Simulation summary

InGa3N4 [R3m] was studied in B3LYP, where its calculated band gap equals 2.12 eV. When In0.25Ga0.75N (alloy, wurtzite, P63mc) is measured, the band gap is 2.71 eV (film, spectroscopic ellipsometry).
monoclinic Hg3ZnMg2O6 [No. 12] was studied in evGW0@PBEsol, where its calculated band gap equals 2.95 eV.
orthorhombic Mo5CrTa6 [No. 71] (+1.5% biaxial strain in the (010) plane) was studied in r2SCAN, where its lattice parameter a equals 4.586 Å, its lattice parameter b equals 6.314 Å, its c equals 13.78 Å, its calculated density equals 13.47 g cm⁻³, its nearest-neighbor distance averaged over all atoms equals 2.767 Å and its minimum first-shell coordination distance d_min of Cr equals 2.761 Å.
monoclinic FeOI [No. 13] was studied in r²SCAN+rVV10, where its largest on-site spin moment equals 3.782 μB.
Within PBEsol, monoclinic Nb2ScO6 [No. 14] is found to have an atomic volume of 11.7 Å3/atom.
rhombohedral ordered GaTe0.5Se0.25S0.25 [No. 160] was studied in B1WC, where its calculated minimum direct energy gap equals 1.274 eV.
hexagonal Sn2InCu9 [No. 187] was studied in PET-OMat-S (machine-learned potential), where its stiffness matrix element C44 equals 37.53 GPa and its ν_VRH equals 0.420.
orthorhombic ZrIn2MgN4 [No. 25] was studied in PET-OMAD-S (machine-learned potential), where its atomic volume equals 14.0 Å3/atom.
Within PBEsol, monoclinic Fe6Mn [No. 12] (remark: not the ground state; doubtful) is found to have a mean density of states in a window of roughly ±0.2 eV centred on E_F of 1.554 states/eV per atom, a spin polarization near E_F of -5.12 % and a largest on-site spin moment of 0.775 μB.
monoclinic XeC2O4F2 [No. 12] (-1.5% biaxial strain in the (100) plane) was studied in HSE12 (remark: doubtful), where its orientationally averaged effective hole mass (harmonic average) equals 4.102 m0.
orthorhombic AlLu3O6 [No. 36] (+1.2% biaxial strain in the (100) plane) was studied in PBEsol, where its electron effective mass equals 0.36 m0.
Within rev-vdW-DF2, tetragonal Ga5H9 [No. 107] (at 0.5 GPa) is found to have a median optical excitation energy of 4.749 eV.
tetragonal CoLiC4O4 [No. 119] was studied in r2SCAN, where its calculated minimum direct energy gap equals 3.746 eV.
monoclinic IrTiHf2O8 [No. 12] (-3% biaxial strain in the (001) plane) was studied in MACE-MPA-0 (machine-learned potential), where its strain energy equals 16.34 meV atom⁻¹ and its average of the two in-plane principal stresses (tension taken as positive) equals -7.206 GPa.
EuCu2Si2 [I4/mmm] (at 16 GPa) was studied in rMS-RPBEl, where its calculated band gap equals 0.00 eV.
MgC2 [P42/mnm] (+1.6% biaxial strain in the (001) plane, other dimensions held) was studied in MS2, where its median optical excitation energy equals 6.989 eV, its strain energy equals 4.616 meV atom⁻¹ and its average of the two in-plane principal stresses (tension taken as positive) equals 3.878 GPa.
cubic perovskite sodium metatantalate was studied in r2SCAN, where its VRH shear modulus G equals 121.7 GPa, its Young's modulus E in the Hill approximation equals 306.8 GPa, its stiffness matrix element C11 equals 483.0 GPa, its stiffness matrix element C12 equals 78.17 GPa and its stiffness matrix element C44 equals 85.50 GPa.
trigonal AlB5N6 [No. 156] was studied in GFN1-xTB (tight binding), where its atomic volume equals 6.8 Å3/atom.
Within BLYP, tetragonal Pd3AuY2 [No. 99] (+0.5% uniaxial strain along [100]) (remark: doubtful) is found to have a mean density of states in a window of roughly ±0.2 eV centred on E_F of 0.398 states/eV per atom.
LT-PtTiGe was studied in WC, where its electron effective mass equals 0.54 m0.
Within r2SCAN, tetragonal Al2Mn [No. 123] is found to have a magnetic moment of 0.62 μB/atom.
Within LDA, rhombohedral MnPb2Te4 [No. 166] is found to have a magnetic moment of 0.49 μB/atom.
Within r²SCAN+SOC, orthorhombic CrAlZr6O2 [No. 38] is found to have a mean density of states in a window of roughly ±0.2 eV centred on E_F of 0.693 states/eV per atom.
Within r²SCAN+rVV10, rhombohedral Fe2Sb3 [No. 167] (-1.5% biaxial strain in the (0001) plane) (remark: doubtful) is found to have an orbital magnetic moment of the most magnetic element of 0.098 μB, a strain energy of 3.082 meV atom⁻¹ and an average of the two in-plane principal stresses (tension taken as positive) of -1.706 GPa.
Within MS-PBEl, Lu2BiO2 [I4/mmm] (at 8 GPa) is found to have a mean density of states in a window of roughly ±0.2 eV centred on E_F of 0.105 states/eV per atom.
orthorhombic In2AgNaSe4 [No. 40] was studied in PBEsol, where its atomic volume equals 28.6 Å3/atom.
orthorhombic CdBa2As2 [No. 72] was studied in PBEsol, where its atomic volume equals 31.8 Å3/atom. When CdBa2As2 (Cmc21) is measured, the volume is 32.18 Å³/atom (150 K, diffraction).
rhombohedral Al2Ga4InAs7 [No. 160] (on the lattice of InGa4Al2P7) was studied in PBEsol, where its orientationally averaged effective hole mass (harmonic average) equals 0.238 m0.
Within PBEsol, tetragonal RhIrCr2Hf4 [No. 123] is found to have a mean density of states in a window of roughly ±0.2 eV centred on E_F of 0.772 states/eV per atom, a spin polarization near E_F of -39.64 % and a largest on-site spin moment of 0.990 μB.
Within r2SCAN, VFe5S8 [Pm] (-0.8% biaxial strain in the (001) plane) is found to have a lattice parameter a of 8.644 Å, a lattice parameter b of 3.192 Å, a c of 8.817 Å, a calculated density of 4.530 g cm⁻³, a nearest-neighbor distance averaged over all atoms of 2.196 Å and a minimum first-shell coordination distance d_min of S of 2.123 Å.
trigonal Mo2NbSe2Te4 [No. 156] was studied in vdW-DF-cx, where its formation energy per atom equals -0.45 eV/atom.
Within GW (G0W0 from r²SCAN), AuCl3 [P21/c] is found to have a calculated band gap of 3.62 eV.